DFT results

At the HSE06 level, Ag4TiTe4 (#121) (-1.5% biaxial strain parallel to (110)) shows a calculated band gap of 1.57 eV.

At the r2SCAN level, fergusonite LaNbO4 (C2/c) (+1% biaxial strain in the (010) plane) shows a calculated band gap of 4.29 eV. Experimentally, unstrained LaNbO4 (monoclinic fergusonite, C2/c) has a band gap of 4.35 eV (powder, UV-vis diffuse reflectance).